Computed values

## Li2CaTe2 (space group P-3m1)
r²SCAN results
density: 3.83 g/cm³
energy above competing phases: 1 meV/atom

## FeYI (space group #129)
r2SCAN+rVV10 results
remark: the magnetic order is undecided
magnetic moment: 0.00 μB per atom

## Cs2Ra2V3F12 (space group R-3)
r2SCAN+U results
remark: the magnetic order is undecided
largest atomic moment: 2.21 μB
magnetisation: 0.11 T
lead of parallel spins over the best other order: -101 meV per magnetic atom

## BaLiP7 (space group #2)
r²SCAN results
volume: 28.1 Å³ per atom

## Cs4CuAuSb2 (space group C2/m)
r2SCAN+rVV10 results
magnetic moment: 0.00 μB per atom

## Zr2ScSi2 (space group #127)
r²SCAN results
formation energy: -0.87 eV per atom

## PdAcYSe2S (space group #63)
r²SCAN results
electronic permittivity by r2SCAN: 9.29

## amblygonite (LiAlPO4F)
HSE06 results
calculated band gap: 8.16 eV

## NiSO3·5H2O (space group #1)
r2SCAN+rVV10 results
volume: 8.1 Å³ per atom

## TlBSe3 (space group #9)
HSEsol results
volume: 23.9 Å³ per atom
measured: volume 24.00 Å³/atom (diffraction)

## Cs2ZrI4Cl2 (space group I4/mmm)
r2SCAN+rVV10 results
calculated least direct gap: 2.06 eV

## HgBaO2 (space group #194)
HSEsol results
volume: 22.3 Å³ per atom
measured: HgBaO2 (P6322): volume 20.59 Å³/atom (diffraction)

## FeClF2 (space group #20)
a study of an altermagnet's splitting in HSE06 (with r2SCAN+U's k-mesh correction) results
mean altermagnetic splitting in HSE06: 0.034 eV

## TaO2Cl (space group #63)
r2SCAN+rVV10 results
formation energy: -2.69 eV per atom

## LuLaO2F2 (space group #15)
HSE06 results
formation energy: -3.98 eV per atom

## SnBaS3 (space group #62)
r2SCAN+rVV10 results
volume: 24.4 Å³ per atom

## TlCu2Br3 (space group Cmc21)
r2SCAN+rVV10 results
volume: 26.5 Å³ per atom

## FrCeV2O7 (space group R3m)
r²SCAN results
remark: the magnetic order is undecided
magnetic moment: 0.09 μB per atom

## HfNaI5 (space group #5)
r²SCAN results
volume: 41.4 Å³ per atom

## FeTiGe (space group #62), nonmagnetic calculation
r²SCAN results
bulk modulus: 174 GPa

## (CNCl)3(CO2) (space group Pmm2)
r2SCAN+D4 results
magnetic moment: 0.00 μB per atom

## PbAg2BaS3 (space group #160)
HSE06 results
volume: 25.1 Å³ per atom

## CdSO4 (space group Cmcm)
HSE06 results
calculated band gap: 5.12 eV

## K2NiO6H6 (space group #148)
PBE results
volume: 10.1 Å³ per atom